Calculated properties

| formula | space group | system | method | result | experimental value |
|---|---|---|---|---|---|
| Ba2GaO3Br | P4/nmm | at 3 GPa | r2SCAN | m_e* 0.38 m0 | - |
| MoRu2Al6 | Fmmm | - | PBEsol | electronic DOS in a window of about ±0.2 eV centered on the Fermi energy 0.707 states/eV per atom | - |
| TiPt8 | I4/mmm | +1% uniaxial strain along [001] | EAM (force field) | E(ε) − E(0) 0.555 meV atom⁻¹; axial stress under uniaxial loading (tensile positive) 1.135 GPa | - |
| CB4Cl6O | R3m | at 1.5 GPa | MACE-MPA-0+D3(BJ) (machine-learned potential) | average volume per atom 20.0 Å³ per atom | CB4Cl6O (R3m) at ambient pressure: volume 22.69 Å³/atom (292 K, diffraction) |
| MgZn5Te6 | P3m1 | - | WC | m_e* 0.09 m0 | - |
| Al6MoO12 | R-3 | - | HSE06 | compression modulus 242 GPa | - |
| SrLaGa8 | C2/m | +1.5% biaxial strain in the (001) plane | PET-MAD-S 1.6 (machine-learned potential) | average volume per atom 20.7 Å³ per atom | - |
| Ca2CdTe3 | Immm | on the lattice of Ca2MgTe3 | PBEsol | hole eff. mass (directional harmonic avg.) 0.314 m0; G_H 23.30 GPa; Hill-averaged Young's modulus 60.22 GPa; Poisson's ratio from the Hill-averaged bulk and shear moduli 0.292; polycrystalline longitudinal sound velocity 3.833 km s⁻¹ | - |